DFT results

## Hf2TaS5Te [P3m1], +0.8% biaxial strain parallel to (0001)
r2SCAN+D3(BJ) results
a: 3.607 angstrom
lattice parameter c: 18.15 angstrom
density: 6.706 g/cm³
mean nearest-neighbour (NN) spacing: 2.557 angstrom
minimum first-shell coordination distance d_min of S: 2.497 angstrom
first-shell S bond distance (max.): 2.538 angstrom

## C40 titanium disilicide, uniaxial strain ε = +0.5% along [1-100]
GGA-PBEsol results
mean density of states in a window of roughly ±0.2 eV centred on EF: 0.399 states/eV per atom
strain energy: 0.368 meV/atom
uniaxial stress (tension positive): 1.608 GPa

## silica [C2/m]
GGA-PBEsol results
formation energy per atom: -2.8 eV atom⁻¹
measured: SiO2 (P3121): formation enthalpy -910.9 kJ/mol (298 K, Kubaschewski thermochemical tables)

## CuPN2 [I-42d], +2.4% biaxial strain parallel to (001)
HSEsol results
computed VBM–CBM gap: 3.3 eV

## Bi3SbV4O16 [P2], +1.6% biaxial strain parallel to (100)
GGA-PBEsol results
remark: doubtful: two programs disagree under PBEsol
directional harmonic mean hole mass ⟨1/mh*⟩⁻¹: 1.316 m₀

## Fe6CoSi [P4/mmm]
GGA-PBEsol results
mean density of states in a window of roughly ±0.2 eV centred on EF: 0.731 states/eV per atom
DOS spin polarization near EF: -9.68 %
largest on-site spin moment: 2.388 Bohr magnetons

## Cd2Zn4S2TeSe3 [Cm], uniaxial strain ε = +2% along [001]
PET-OMAD-S+D3(BJ) (machine-learned potential) results
atomic volume: 23 A^3/atom

## CaAlCl6 [Fm-3m]
r²SCAN results
density: 1.847 g/cm³
mean nearest-neighbour (NN) spacing: 2.350 angstrom
a: 10.02 angstrom
average distance from the Cl site to the atoms in its nearest-neighbour shell: 2.299 angstrom

## Fe5IrSi2 [P-4m2]
GGA-PBEsol results
density: 9.742 g/cm³
mean nearest-neighbour (NN) spacing: 2.413 angstrom
a: 3.989 angstrom
lattice parameter c: 5.653 angstrom
mean Ir-site bond distance (CN = 8): 2.489 angstrom

## hcp aluminum, applied [0001]–[11-20] shear of +1.8%
HSE results
computed VBM–CBM gap: 0.0 eV
measured: unstrained Al (phase not stated): band gap 0 eV (a metal, no gap)

## ordered Mg0.5Cd0.5Co [P4/mmm]
GGA-PBEsol results
remark: not the ground state
elastic modulus C12: 116.5 GPa
elastic modulus C13: 94.62 GPa
elastic modulus C33: 138.3 GPa
elastic modulus C44: 78.43 GPa
largest on-site spin moment: 1.247 Bohr magnetons
ν_VRH: 0.342

## AlB4N3P2 [R3m]
r²SCAN results
conduction-band effective mass: 0.42 m₀